First-principles data

Q: What does r2SCAN meta-GGA give for Ag3ZrF10 (P-3m1, No. 164)?
A: The maximum local magnetic moment is 0.36 μ_B, the magnetization is 0.00 T and the energy advantage of parallel spin alignment over the best alternative arrangement is -34 meV per magnetic atom.

Q: What does DFT (PBE) give for CrTiO4 (Cmmm)?
A: The maximum local magnetic moment is 1.72 μ_B, the magnetization is 0.38 T, the modulus of the electron spin polarization P(E_F) is 100 % and the energy advantage of parallel spin alignment over the best alternative arrangement is 17 meV per magnetic atom.

Q: What does r2SCAN meta-GGA give for Mn6FeZnSi2 (I4/m)?
A: The maximum local magnetic moment is 3.43 μ_B, the magnetization is 0.48 T, the modulus of the electron spin polarization P(E_F) is 65 % and the energy advantage of parallel spin alignment over the best alternative arrangement is -127 meV per magnetic atom.

Task: estimate the r2SCAN meta-GGA result for NaRh2O4 (Fd-3m) (remark: the magnetic order is undecided).
Answer: maximum local magnetic moment 0.26 μ_B, magnetization 0.14 T, modulus of the electron spin polarization P(E_F) 70 % and energy advantage of parallel spin alignment over the best alternative arrangement 0.0 meV per magnetic atom

Q: What does r2SCAN+rVV10 give for K2MnSnTe4 (I-42m)?
A: The maximum local magnetic moment is 4.43 μ_B, the magnetization is 0.00 T and the energy advantage of parallel spin alignment over the best alternative arrangement is -12 meV per magnetic atom.

Q: What does DFT (PBEsol) give for ScFe2Si2 (Pbcm)?
A: The maximum local magnetic moment is 1.48 μ_B, the magnetization is 0.00 T and the energy advantage of parallel spin alignment over the best alternative arrangement is -34 meV per magnetic atom.

Q: What does r2SCAN+U give for NaVWCl6 (P312, No. 149)?
A: The maximum local magnetic moment is 2.49 μ_B, the magnetization is 0.00 T and the energy advantage of parallel spin alignment over the best alternative arrangement is -10 meV per magnetic atom.

Task: estimate the r2SCAN meta-GGA result for Ba2AgTeO6 (I4/m, No. 87).
Answer: maximum local magnetic moment 0.41 μ_B, magnetization 0.00 T and energy advantage of parallel spin alignment over the best alternative arrangement -10 meV per magnetic atom

Task: estimate the r2SCAN+rVV10 result for GdBO3 (P21/m) (remark: the magnetic order is undecided).
Answer: maximum local magnetic moment 6.86 μ_B, magnetization 0.00 T and energy advantage of parallel spin alignment over the best alternative arrangement 0.0 meV per magnetic atom
Measurements on GdBO3 (C2/c) find a saturation moment per atom of 1.32 μB (powder, 2 K, magnetisation saturated in 9 T).

Task: estimate the r2SCAN+U result for Dy2NiO4 (Cmce, No. 64) (remark: 4f moments left out).
Answer: maximum local magnetic moment 1.61 μ_B, magnetization 0.00 T and energy advantage of parallel spin alignment over the best alternative arrangement -106 meV per magnetic atom

Task: estimate the r2SCAN meta-GGA result for Eu2CrO4 (I4/mmm).
Answer: maximum local magnetic moment 6.34 μ_B, magnetization 0.00 T, modulus of the electron spin polarization P(E_F) 0.0 % and energy advantage of parallel spin alignment over the best alternative arrangement -26 meV per magnetic atom

Q: What does r2SCAN meta-GGA give for EuRh3C (Pm-3m)?
A: The maximum local magnetic moment is 6.47 μ_B, the magnetization is 0.00 T, the modulus of the electron spin polarization P(E_F) is 0.0 % and the energy advantage of parallel spin alignment over the best alternative arrangement is -8 meV per magnetic atom.